We ran r2SCAN+rVV10 on orthorhombic SnTiSrBaO₆ in No. 25 and found that its formation enthalpy is -3.02 eV per atom.
We ran r²SCAN on CuTaCl6 in R-3 (remark: without LO-TO splitting) and found that its maximum zone-center phonon frequency (no LO-TO splitting) is 374 cm⁻¹.
When cubic TiK₄O₄ in No. 215 is calculated with HSE, the formation enthalpy is -1.91 eV per atom.
We ran r2SCAN+rVV10 on tetragonal ZnCaSb₂ in No. 139 and found that its volume per atom is 25.3 Å3/atom.
When NiCuBe3Zn in R3m is calculated with r²SCAN, the volume per atom is 9.7 Å3/atom.
Measurements on NaSbO3 (R-3) find a volume of 12.92 Å³/atom (diffraction). When NaSbO3 in Cmcm is calculated with r²SCAN, the volume per atom is 11.8 Å3/atom.
When Mg3Ga2Si3N8 in P-4 is calculated with r2SCAN+rVV10, the volume per atom is 10.7 Å3/atom.
We ran HSE on tetragonal Tl₂Rb₂I₅Br₃ in No. 99 and found that its calculated bandgap is 2.75 eV.
We ran HSE on orthorhombic AuBTe₂ in No. 72 and found that its calculated bandgap is 0.00 eV.
When tetragonal Sn₃PdBa in No. 107 is calculated with isotropic Eliashberg theory in r2SCAN, the superconducting transition temperature from isotropic Eliashberg theory is 0.0 K.
We ran r²SCAN on InS in Fm-3m and found that its net spin moment is 0.00 μB/atom.
We ran GGA-PBEsol on cubic PdIrSc₂ in No. 225 and found that its volumetric mass density is 9.62 g/cm^3 and its electronic density of states at the Fermi level N(EF) is 0.49 per eV per atom.
When tetragonal Ag₂Sr₃O₄Cl₂ in No. 139 is calculated with r²SCAN, the formation enthalpy is -2.01 eV per atom.
In the lab, Y2CH2 (P-3m1) shows a volume of 13.88 Å³/atom (diffraction). When trigonal Y₂CH₂ in No. 164 is calculated with HSE06+D3, the volume per atom is 13.4 Å3/atom.
In experiments on MgCrO4 (Cmcm), the volume is 11.78 Å³/atom (diffraction). We ran r²SCAN on orthorhombic magnesium chromate(VI) in No. 63 and found that its volume per atom is 12.1 Å3/atom.
We ran r2SCAN+rVV10 on Ba2BrCl3 in Pn-3m and found that its maximum zone-center phonon frequency without the nonanalytic correction is 177 cm⁻¹, its Raman shift of the strongest line from 120 to 400 cm⁻¹ is 152 cm⁻¹, its Raman efficiency of the most intense line between 120 and 400 cm⁻¹ is 136.4 10⁻⁹ per cm and steradian, its differential Raman cross-section per unit volume summed over all non-LO lines between 120 and 400 cm⁻¹ is 148.0 10⁻⁹ per cm and steradian and its peak area of the strongest Raman mode in the 120–400 cm⁻¹ region normalized to the area of the entire spectrum is 86 %.